DFT results

PBE+D3 run on rock-salt NaCl (space group Fm-3m) finished: calculated band gap Eg = 4.99 eV; vs measured: band gap 9.0 eV
PBE+D3(BJ) run on HfSSe (space group P3m1), [1-100]–[11-20] shear strain: +3% finished: mean nearest-neighbor separation = 2.573 angstrom, minimum first-shell distance around Se = 2.657 angstrom, d_max from Se to its first coordination shell = 2.685 angstrom
rev-vdW-DF2 run on SiBr4 (space group P21/c) finished: mean atomic volume = 32.7 Å³ per atom; vs measured: volume 33.91 Å³/atom (147 K, diffraction)
PBEsol run on Li2PbWO6 (space group P4/m) finished: mean atomic volume = 12.0 Å³ per atom
PET-MAD-S 1.6 (machine-learned potential) run on ZrCuPb2 (space group P4/nmm) finished: mean atomic volume = 21.8 Å³ per atom
PBE run on TaWTiN3 (space group P-62c) finished: N(E) within ~0.4 eV of EF = 0.138 states/eV per atom
PBEsol run on AgMnP (space group P-62m) finished: total magnetic moment per atom = 1.18 μ_B/atom
MS2 run on BiSbSe3, sheet (remark: doubtful: it includes the strain energy of another functional's geometry) finished: ΔEf = -0.28 eV/atom